crystal, space group, system, method, remark, result, observed
CuBa4, "Fdd2, No. 43", -, GGA-PBEsol, -, formation energy 0.0 eV per atom, -
Ga2SrP2, "P63/mmc, No. 194", -, HSE, -, calculated smallest direct gap 1.159 eV, -
Ga2NiHf6, "P-62m, No. 189", -1% uniaxial deformation along [0001], r²SCAN, -, mean transverse strain 0.261 %, -
In9AgNi5, "P31m, No. 157", +2% biaxial strain parallel to (0001), GGA-PBEsol, -, volume 18 Å³ per atom, -
Sn2TiS2Te2Se2, "C2/m, No. 12", -, DFT-LDA, doubtful, density of states within about 0.2 eV of the Fermi level 0.301 states/eV per atom, -
LiKSe, "P4/nmm, No. 129", -, MACE-MPA-0 (machine-learned potential), -, formation energy -1.2 eV per atom, -
CuNiSrSi, "P63mc, No. 186", -, GGA-PBEsol, -, formation energy -0.4 eV per atom, -
Mn2BaSi2, "I4/mmm, No. 139", -, MACE-MPA-0 (machine-learned potential), doubtful: it relaxed to a cell whose proportions differ from the given one's by over 8%, bulk modulus 58 GPa, -
CrTaTi4C4, "P3m1, No. 156", -, GAM, -, density of states within about 0.2 eV of the Fermi level 0.518 states/eV per atom; spin polarisation near the Fermi level -14.82 %, -
Pt3IrW4, "Fmm2, No. 42", -0.8% uniaxial deformation along [010], r²SCAN, -, lattice constant a 5.503 Å; lattice constant b 8.889 Å; lattice constant c 9.898 Å; density 20.75 g/cm³; mean distance to the nearest neighbour 2.740 Å; shortest distance from W to its first shell of neighbours 2.737 Å, -
PtLa4PS2, "P2/m, No. 10", -, PET-OMat-S (machine-learned potential), -, bulk modulus 72 GPa, -
PbTe, Cmcm, -, r2SCAN+rVV10, -, mean electron effective mass 0.20 electron masses, "PbTe (halite, Fm-3m): electron mass 0.21 m_e (density-of-states)"
Cd2SeTe, P3m1, +4.5% shear strain between [0001] and [11-20], DFT-LDA, doubtful: the gap is so narrow that the bands may be crossed or inverted, calculated band gap 0.1 eV, -
HgInAs, C2/m, -1.2% uniaxial strain along [001], GGA-PBEsol, -, lattice constant a 5.840 Å; lattice constant b 5.723 Å; lattice constant c 8.757 Å; density 9.260 g/cm³; mean distance to the nearest neighbour 2.783 Å; shortest distance from As to its first shell of neighbours 2.630 Å, -
C8H7Cl4N2O2, "P21/m, No. 11", -, rVV10, -, calculated band gap 0.0 eV, -
PbCu3, "Pmmn, No. 59", -, GGA-PBEsol, -, volume 15 Å³ per atom, -
ordered Cs0.5Rb0.5NaCdO2, "C2, No. 5", -, r²SCAN, -, mean electron effective mass 0.34 electron masses, -
Cr4ScC4, "I4/m, No. 87", 6 GPa, MS2, -, density of states within about 0.2 eV of the Fermi level 0.737 states/eV per atom, -
Sn4CdTe5, "I4/mmm, No. 139", -, v2-sregTM, -, density of states within about 0.2 eV of the Fermi level 0.098 states/eV per atom, -
Mg2ZnAl, P63/mmc, -, PET-OMat-S (machine-learned potential), -, formation energy 0.0 eV per atom, -
C14H14N4O6, "P-1, No. 2", -, r2SCAN+D3(BJ), -, lattice constant a 3.638 Å; lattice constant b 7.404 Å; lattice constant c 12.35 Å; density 1.685 g/cm³; mean distance to the nearest neighbour 1.135 Å; shortest distance from H to its first shell of neighbours 1.017 Å, "a = 3.671, b = 7.603, c = 12.478 Å (single crystal, 100 K, single-crystal X-ray diffraction, on the paper's own axes)"
CoPtIr2Ge2Si6, Pm, -1% biaxial strain in the (001) plane, r2SCAN+SOC, -, volume 15 Å³ per atom, -
Y4Sb3Bi, "Fmmm, No. 69", -, rMS-RPBEl, -, density of states within about 0.4 eV of the Fermi level 0.135 states/eV per atom, -
C5FeO5, C2/c, -, r2SCAN+rVV10, -, volume 15 Å³ per atom, volume 16.01 Å³/atom (diffraction)